Computed values

AlN [No. 160], at 5 GPa | DFT (PBEsol) | average volume per atom 10.2 Å³ per atom; vs experiment: AlN (P63mc) at ambient pressure: volume = 10.43 Å³/atom (diffraction)